Calculated properties

We ran r2SCAN+D3(BJ)-ATM on rutile SnO2 in P42/mnm (+2.25% shear strain between [100] and [001]) and found that its calculated smallest direct gap is 1.819 eV. In experiments on SnO2 (P42/mnm), the band gap is 3.7 eV (n-type).
We ran DFT (PBEsol) on ZrO2 in Pca21 (-0.5% biaxial strain in the (001) plane) and found that its calculated smallest direct gap is 3.945 eV. Experimentally, unstrained ZrO2 (monoclinic, P21/c) has a smallest direct gap of 5.3 eV (electron energy loss spectroscopy).